Q: What does PBEsol give for TaNbPN (space group P1)?
A: The calculated density is 9.938 g/cm3, the mean NN distance is 2.287 angstrom, the lattice parameter a is 4.427 angstrom, the lattice constant b is 4.469 angstrom, the c-axis lattice parameter is 5.788 angstrom and the mean P–neighbor distance (6 nearest neighbors) is 2.425 angstrom.

Q: What does PBEsol give for Na2SO4 (space group Cmcm)?
A: The calculated density is 2.702 g/cm3, the mean NN distance is 1.727 angstrom, the lattice parameter a is 5.619 angstrom, the lattice constant b is 8.941 angstrom, the c-axis lattice parameter is 6.951 angstrom and the mean S–neighbor distance (4 nearest neighbors) is 1.488 angstrom.
Experiment gives Na2SO4 (Cmcm) a density of 2.697 g/cm³ (III, 298 K) and a = 5.627, b = 8.966, c = 6.974 Å (diffraction, on the paper's own axes).

Q: What does PBEsol give for orthorhombic TaNb$_{2}$C$_{3}$ (space group Immm, No. 71)?
A: The calculated density is 10.14 g/cm3, the mean NN distance is 2.217 angstrom, the lattice parameter a is 3.143 angstrom, the lattice constant b is 4.448 angstrom, the c-axis lattice parameter is 9.433 angstrom and the mean Ta–neighbor distance (6 nearest neighbors) is 2.215 angstrom.

Task: estimate the PBEsol result for trigonal Al$_{5}$InN$_{6}$ (space group P31m, No. 157).
Answer: calculated density 4.132 g/cm3, mean NN distance 1.908 angstrom, lattice parameter a 5.505 angstrom, c-axis lattice parameter 5.110 angstrom, mean Al–neighbor distance (4 nearest neighbors) 1.902 angstrom and mean In–neighbor distance (4 nearest neighbors) 2.138 angstrom

Task: estimate the PBE result for monoclinic Mg$_{2}$ZnCd$_{3}$O$_{6}$ (space group Cm, No. 8).
Answer: calculated density 5.232 g/cm3, mean NN distance 2.050 angstrom, lattice parameter a 12.79 angstrom, lattice constant b 3.443 angstrom, c-axis lattice parameter 8.136 angstrom and interaxial angle β in the conventional cell 104.2 degrees

Q: What does PBEsol give for cubic Sr$_{2}$ZnTeO$_{6}$ (space group Fm$\bar{3}$m, No. 225)?
A: The calculated density is 6.186 g/cm3, the mean NN distance is 2.107 angstrom, the lattice parameter a is 7.929 angstrom and the mean Sr–neighbor distance (12 nearest neighbors) is 2.804 angstrom.

Q: What does PBEsol give for hexagonal Zr$_{3}$Au$_{4}$Pb$_{2}$ (space group P$\bar{6}$2m, No. 189)?
A: The calculated density is 13.63 g/cm3, the mean NN distance is 2.834 angstrom, the lattice parameter a is 7.997 angstrom, the c-axis lattice parameter is 3.246 angstrom and the mean Au–neighbor distance (6 nearest neighbors) is 2.898 angstrom.

Task: estimate the r²SCAN result for V4MoWO16 (space group C2).
Answer: calculated density 4.319 g/cm3, mean NN distance 1.734 angstrom, lattice parameter a 7.346 angstrom, lattice constant b 8.046 angstrom, c-axis lattice parameter 9.795 angstrom and interaxial angle β in the conventional cell 100.8 degrees

Q: What does r2SCAN+rVV10 give for orthorhombic AlB$_{2}$N$_{3}$ (space group Amm2, No. 38)?
A: The calculated density is 2.532 g/cm3, the mean NN distance is 1.513 angstrom, the lattice parameter a is 6.260 angstrom, the lattice constant b is 8.116 angstrom, the c-axis lattice parameter is 4.679 angstrom and the mean B–neighbor distance (3 nearest neighbors) is 1.462 angstrom.

Q: What does r²SCAN give for chalcopyrite CdGeAs2 (space group I-42d)?
A: The calculated density is 5.493 g/cm3, the mean NN distance is 2.498 angstrom, the lattice parameter a is 5.985 angstrom, the c-axis lattice parameter is 11.31 angstrom and the mean Ge–neighbor distance (4 nearest neighbors) is 2.447 angstrom.
Experiment gives it a density of 5.6 g/cm³ (chalcopyrite, 298 K, crystalline) and a = 5.946, c = 11.213 Å.

Q: What does PBE give for Be2Ge2As3P (space group Pm)?
A: The calculated density is 4.395 g/cm3, the mean NN distance is 2.289 angstrom, the lattice parameter a is 6.623 angstrom, the lattice constant b is 3.822 angstrom, the c-axis lattice parameter is 6.633 angstrom and the interaxial angle β in the conventional cell is 109.5 degrees.

Q: What does PBEsol give for tetragonal MgNiO$_{2}$ (space group P4/mmm, No. 123)?
A: The calculated density is 5.382 g/cm3, the mean NN distance is 2.061 angstrom, the mean Mg–neighbor distance (6 nearest neighbors) is 2.070 angstrom and the mean Ni–neighbor distance (6 nearest neighbors) is 2.070 angstrom.

Q: What does PBEsol give for monoclinic TiSiN$_{2}$O (space group Cc, No. 9)?
A: The calculated density is 2.826 g/cm3, the mean NN distance is 1.710 angstrom, the lattice parameter a is 9.548 angstrom, the lattice constant b is 5.806 angstrom, the c-axis lattice parameter is 5.087 angstrom and the interaxial angle β in the conventional cell is 90.11 degrees.

Q: What does r²SCAN give for K3NaAg8S6 (space group Cm)?
A: The calculated density is 4.943 g/cm3, the mean NN distance is 2.648 angstrom, the lattice parameter a is 17.14 angstrom, the lattice constant b is 4.264 angstrom, the c-axis lattice parameter is 11.53 angstrom and the interaxial angle β in the conventional cell is 107.6 degrees.

Task: estimate the PBEsol result for orthorhombic Cr$_{5}$NbC$_{6}$ (space group Pmmm, No. 47).
Answer: calculated density 6.703 g/cm3, mean NN distance 2.028 angstrom, lattice parameter a 2.923 angstrom, lattice constant b 4.150 angstrom, c-axis lattice parameter 8.678 angstrom and mean Cr–neighbor distance (6 nearest neighbors) 2.050 angstrom

Task: estimate the PBE result for InGaAl4N6 (space group No. 6).
Answer: calculated density 4.476 g/cm3, mean NN distance 1.924 angstrom, lattice parameter a 5.553 angstrom, lattice constant b 3.201 angstrom, c-axis lattice parameter 7.859 angstrom and interaxial angle β in the conventional cell 90.10 degrees

Task: estimate the PBEsol result for monoclinic W$_{3}$Ta$_{2}$MoB$_{2}$P$_{2}$ (space group Pm, No. 6).
Answer: calculated density 13.89 g/cm3, mean NN distance 2.271 angstrom, lattice parameter a 6.159 angstrom, lattice constant b 3.195 angstrom, c-axis lattice parameter 6.665 angstrom and interaxial angle β in the conventional cell 94.97 degrees

Q: What does PBE give for orthorhombic KRbPd$_{3}$Te$_{4}$ (space group Fdd2, No. 43)?
A: The calculated density is 5.446 g/cm3, the mean NN distance is 2.921 angstrom, the lattice parameter a is 6.884 angstrom, the lattice constant b is 11.90 angstrom, the c-axis lattice parameter is 28.42 angstrom and the mean Rb–neighbor distance (15 nearest neighbors) is 3.963 angstrom.

Q: What does PBE give for double perovskite Sr2LiReO6 (space group Fm-3m)?
A: The calculated density is 6.149 g/cm3, the mean NN distance is 2.098 angstrom, the lattice parameter a is 7.946 angstrom and the mean Sr–neighbor distance (12 nearest neighbors) is 2.811 angstrom.

Task: estimate the PBEsol result for triclinic K$_{2}$AgAuO$_{4}$ (space group P$\bar{1}$, No. 2).
Answer: calculated density 5.977 g/cm3, mean NN distance 2.145 angstrom, lattice parameter a 3.868 angstrom, lattice constant b 5.571 angstrom, c-axis lattice parameter 5.846 angstrom and mean Ag–neighbor distance (4 nearest neighbors) 2.029 angstrom

Q: What does PBEsol give for cubic GaB$_{3}$Sb$_{4}$ (space group P$\bar{4}$3m, No. 215)?
A: The calculated density is 6.013 g/cm3, the mean NN distance is 2.344 angstrom, the lattice parameter a is 5.459 angstrom and the mean Sb–neighbor distance (4 nearest neighbors) is 2.367 angstrom.

Q: What does PBEsol give for Li3Ga2 (space group R-3m)?
A: The calculated density is 3.636 g/cm3.

Task: estimate the PBE result for SnBi2Se2S (space group Imm2).
Answer: calculated density 7.325 g/cm3, mean NN distance 2.989 angstrom, lattice parameter a 4.618 angstrom, lattice constant b 6.074 angstrom, c-axis lattice parameter 11.74 angstrom and mean Se–neighbor distance (6 nearest neighbors) 3.056 angstrom

Q: What does PBEsol give for VW2Si4Ge2 (space group Cm)?
A: The calculated density is 9.156 g/cm3, the mean NN distance is 2.567 angstrom, the lattice parameter a is 12.06 angstrom, the lattice constant b is 4.545 angstrom, the c-axis lattice parameter is 4.564 angstrom and the interaxial angle β in the conventional cell is 101.3 degrees.